Computed values

Within DFT-HSE06, rhombohedral Bi2LaY [No. 166] (-0.5% (10-10) biaxial strain) is found to have a theoretical energy gap of 0.00 eV.
monoclinic Cd2Ge2P3Sb [No. 5] was studied in DFT (LDA), where its theoretical energy gap equals 0.37 eV.
monoclinic Ge2MgO6Zn [No. 15] was studied in DFT-HSE06, where its theoretical energy gap equals 4.39 eV.
In the lab, unstrained GeLi2PbS4 (I-42m) shows a band gap of 2.41 eV. Within WC, tetragonal GeLi2PbS4 [No. 121] (uniaxial strain ε = +2.4% along [001]) is found to have a theoretical energy gap of 2.09 eV.
orthorhombic OS2Sc2 [No. 36] was studied in DFT-PBEsol, where its theoretical energy gap equals 1.68 eV.
tetragonal LiO4RbW [No. 82] was studied in DFT-HSE06, where its theoretical energy gap equals 6.54 eV.
Within DFT-HSE06, hexagonal AlC2V4Zn [No. 187] (at the lattice parameters of V4AuAlC2) is found to have a theoretical energy gap of 0.00 eV.
Within revM11, trigonal Mg5O6Zn [No. 164] (+2.25% (0001) biaxial strain) is found to have a theoretical energy gap of 11.23 eV.
monoclinic Cu2GeMgSe3Te [No. 8] was studied in DFT-HSE06, where its theoretical energy gap equals 1.14 eV.
Within DFT-HSE06, monoclinic O8Sn3Zn2 [No. 12] is found to have a theoretical energy gap of 3.28 eV.
rhombohedral AlB2LuO6 [No. 148] was studied in DFT-HSE06, where its theoretical energy gap equals 7.78 eV.
tetragonal AsCdLaO [No. 129] was studied in DD-RSH-CAM, where its theoretical energy gap equals 1.95 eV.
rhombohedral FGaS [No. 160] (at 8 GPa) was studied in HSE06+D3, where its theoretical energy gap equals 4.99 eV.
Within DFT-PBEsol, tetragonal FeP2PtSr [No. 119] is found to have a theoretical energy gap of 0.00 eV.
rhombohedral O9Se4 [No. 148] (-3% biaxial strain parallel to (0001), zero out-of-plane strain) was studied in DD-PBE0, where its theoretical energy gap equals 3.30 eV.
trigonal C4Si3Ti [No. 156] was studied in DFT (LDA), where its theoretical energy gap equals 0.98 eV.
tetragonal AlCuHf [No. 129] (at the lattice parameters of HfCuSn) was studied in DFT-HSE06, where its theoretical energy gap equals 0.00 eV.
Within r²SCAN+SOC, orthorhombic In4MgPd2Sr [No. 71] is found to have a theoretical energy gap of 0.00 eV.
Within DD-RSH-CAM+SOC, orthorhombic GaLiSTe [No. 24] is found to have a theoretical energy gap of 3.18 eV.
In experiments on HfO2 (phase not stated), the band gap is 6.0 eV (gate dielectric). Within HSEsol, polar orthorhombic HfO2 [No. 29] (shear strain of +3.6% between the [100] and [010] directions) is found to have a theoretical energy gap of 5.87 eV.
Within r²SCANh, Ga4N3P [P-43m] (on the lattice of Al4N3P) is found to have a theoretical energy gap of 0.75 eV.
LiAgZnIn [F-43m] was studied in HSE12, where its theoretical energy gap equals 0.00 eV.
Within DD-PBE0, AsSeCl [C2/m] is found to have a theoretical energy gap of 1.53 eV.
Within DFT (LDA), tetragonal AlCaMgPt2 [No. 119] is found to have a theoretical energy gap of 0.00 eV.
monoclinic Ag2GeHgSSe3 [No. 8] was studied in r²SCAN+SOC, where its theoretical energy gap equals 0.19 eV.
tetragonal CoMoPt2 [No. 123] was studied in DFT-HSE06, where its theoretical energy gap equals 0.00 eV.
orthorhombic B4V3 [No. 71] (uniaxial strain ε = -2% along [100]) was studied in AM05, where its theoretical energy gap equals 0.00 eV.
cubic AlMnNiRu [No. 216] (under uniaxial strain of +2.25% in the [001] direction, other dimensions fixed) was studied in DFT-HSE06, where its theoretical energy gap equals 0.00 eV.
In the lab, unstrained MgCu2SiS4 (Pmn21) shows a band gap of 3.2 eV (powder, UV/Vis/NIR diffuse reflectance). MgCu2SiS4 [Pmn21] (-1.2% biaxial strain in the (010) plane) was studied in sX-LDA, where its theoretical energy gap equals 3.09 eV.
Within r²SCAN+D4, orthorhombic Ca3MgO4 [No. 47] is found to have a theoretical energy gap of 4.50 eV.
NbAu2 [I4/mmm] was studied in DFT-r2SCAN, where its theoretical energy gap equals 0.00 eV.
Within HISS, monoclinic CN3Nb2V2 [No. 6] is found to have a theoretical energy gap of 0.00 eV.